{"compound": "Pb2FeTaO6", "space_group": "I4/m", "method": "r2SCAN", "remark": "not the ground state", "maximum atom-resolved spin moment [μB]": 4.089, "measured": "Pb2FeTaO6 (alloy, R3m): ordered moment 3.08 μB (for Fe, 10 K, neutron powder diffraction)"}
{"compound": "ilmenite-type ZnSiO3", "space_group": "R-3", "system": "Ge dopant on a Si site (Ge_Si), on 1 of 8 sublattice sites", "method": "DD-RSH-CAM", "computed largest energy gap near the Fermi level [eV]": 7.637, "computed electronic gap between occupied and empty levels [eV]": 7.637}
{"compound": "W3CoB3", "space_group": "Cmcm", "system": "neutral B monovacancy (V_B) (9-fold site), calculated in a cell of 42 atoms", "method": "BEEF-vdW", "electronic density of states near the Fermi level (within about 0.4 eV) [states/eV per atom]": 0.457}
{"compound": "(11-20) Pb2SnSTe2 surface", "space_group": "P3m1", "system": "6.6-Å-thick slab", "method": "r2SCAN", "γ_surf [J m-2]": 0.36}